Benchmark for Eu3Cu8Sn4 (P63mc)

Volume. Calculations give 18.88 Å³/atom with DFT-r2SCAN. Experiment gives 19.27 Å³/atom (293 K, diffraction).